rVV10 predicts that C6H12N4O8Ge in P-1 has a calculated energy gap of 3.1 eV.

DFT-HSE06 gives Pb2H7NS in Cc (remark: doubtful: it includes the strain energy of another functional's geometry) a formation energy from the elements of 0.0 eV/atom.

DFT-r2SCAN predicts that YTi2Al4 in I4/mmm has a volume of 18 Å³/atom.

DFT-r2SCAN gives vacancy-ordered double perovskite Cs2HfBr6 in Fm-3m (on the lattice of Cs2PoBr6) a calculated energy gap of 3.7 eV.

rVV10 predicts that C6H4Br2O2S in Pc (-1% biaxial strain in the (001) plane) (remark: doubtful) has a m_h* (harmonic average over directions) of 3.638 m0.

vdW-DF2 gives Ba2RuPdZn intermetallic in Imm2 (remark: doubtful: it includes the strain energy of another functional's geometry) a formation energy from the elements of -0.4 eV/atom.

DFT-r2SCAN gives Rb3SbSeTe3 in R3m a calculated smallest direct gap of 1.023 eV.

TM gives chromium tungsten nitride (CrWN2) in Cm (-2.25% equibiaxial strain in (001), other strain components zero) a density of electronic states g(E) within roughly 0.4 eV on either side of the Fermi level of 0.419 states/eV per atom and a highest spin moment of any atom of 2.159 μ_B.

DFT-r2SCAN predicts that platinum thallium fluoride (PtTl2F6) in P-3m1 (ε_[1-100] = +3%, uniaxial) (remark: doubtful: two programs disagree under PBEsol) has a k at 193 nm of 0.890.

PET-OMat-S (machine-learned potential) gives Ir3Zn4 in R-3m a B_0 of 158 GPa.

DFT-r2SCAN predicts that HfVO4 in I-4m2 has a net spin moment of 0.2 μB/atom.

DFT-PBEsol gives C4H12Cl2CoN20 in P4nc (at 8 GPa) a highest spin moment of any atom of 0.800 μ_B.

rVV10 predicts that CdI2-type YbI2 in P-3m1 (remark: doubtful: two programs disagree under rVV10) has a m_h* (harmonic average over directions) of 5.350 m0.

DFT-HSE06 gives Al2Ag2S3Te in C2 (ε_[001] = +0.8%, uniaxial) a maximum first-shell bond length around aluminum of 2.270 angstrom and a mean transverse strain ε_trans of -0.314 %.

PBEsol+SOC gives Pt2Ag3 intermetallic in I4/mmm (remark: doubtful: it includes the strain energy of another functional's geometry) a formation energy from the elements of 0.0 eV/atom.

Experimentally, CuMnO2 (P-1) has a = 2.88 Å (2 K, neutron powder diffraction, on the paper's own axes). Experimentally, unstrained CuMnO2 (crednerite, C2/m) has a density of 5.3 g/cm³. DFT-r2SCAN gives copper manganese oxide (CuMnO2) in P-1 (under biaxial strain of -1% in the (001) plane) a unit-cell parameter a of 2.849 angstrom, a b of 3.099 angstrom, a cell length c of 5.912 angstrom, a crystallographic density D_x of 5.529 g/cm^3, a ⟨d_NN⟩ of 1.855 angstrom and a shortest Mn–neighbor distance in the first coordination shell of 1.918 angstrom.